First-principles data

## In2NAs in Cm, monoclinic
GGA-PBEsol results
calculated band gap: 0.00 eV

## Sc2ZnSiO6 in P21/c, monoclinic
rigid-ion Morse (force field) results
volume: 9.9 Å³/atom

## Sr3HfTi2O9 in P-3m1, trigonal
HSE results
calculated band gap: 3.72 eV

## WMoSe2Te2 in P3m1, trigonal, +2% biaxial strain in the (0001) plane
rev-vdW-DF2 results
electron effective mass: 0.84 m_e

## Ir6Pt in R-3m, +1% uniaxial strain along [0001]
GGA-PBE results
mean transverse strain: -0.222 %

## Mg3Ir in P63/mmc, hexagonal, +4.5% biaxial strain in the (0001) plane, other dimensions held
GGA-PBEsol results
mean distance to the nearest neighbour: 2.693 Å
shortest distance from Mg to its first shell of neighbours: 2.678 Å
longest distance from Mg to its first shell of neighbours: 3.087 Å

## LaNi2As2 in P4/nmm, -3.6% biaxial strain in the (001) plane
GGA-PBE results
volume: 16.8 Å³/atom

## MgZn3S2Se2 in P3m1, trigonal
GLLB-SC results
hole mass (harmonic mean over directions): 0.400 m_e

## Bi2As2SeTe2S3, sheet
PBE0@PBE results
remark: doubtful
electron affinity: 4.54 eV

## PbFCl-type BaFI, -0.75% uniaxial strain along [110]
r²SCAN results
remark: doubtful
hole mass (harmonic mean over directions): 1.014 m_e

## Pd in Fm-3m
vdW-DF-cx results
density of states within about 0.2 eV of the Fermi level: 2.156 states/eV per atom
mean Fermi velocity: 2.858 10⁵ m/s
shear modulus (Hill average): 49.17 GPa
Young's modulus (Hill average): 136.2 GPa
elastic constant C11: 230.7 GPa
elastic constant C12: 180.2 GPa
experiment: shear modulus = 44.1 GPa (polycrystal, 293 K), Young's modulus = 121 GPa (fcc, 293 K, dynamic), C11 = 227.1 GPa (single crystal, 300 K), C12 = 176.1 GPa (fcc, 0 K)

## AuB3As3 in Pm
GGA-PBE results
density of states within about 0.2 eV of the Fermi level: 0.234 states/eV per atom

## RuIr in P-6m2, +1% biaxial strain in the (10-10) plane
PET-OMat-S (machine-learned potential) results
volume: 14.3 Å³/atom

## Pb2NbTiO6 in P4/mmm, tetragonal, +1.2% biaxial strain in the (110) plane
DFT-LDA results
volume: 12.5 Å³/atom

## LaB6 in Pm-3m
revPBE+U results
density of states within about 0.2 eV of the Fermi level: 0.136 states/eV per atom

## Ta2O5 in C2/m, monoclinic, -0.5% biaxial strain in the (001) plane
SevenNet-l3i5 (machine-learned potential) results
volume: 13.7 Å³/atom
experiment: unstrained Ta2O5 (Pmmm): volume = 12.73 Å³/atom (diffraction)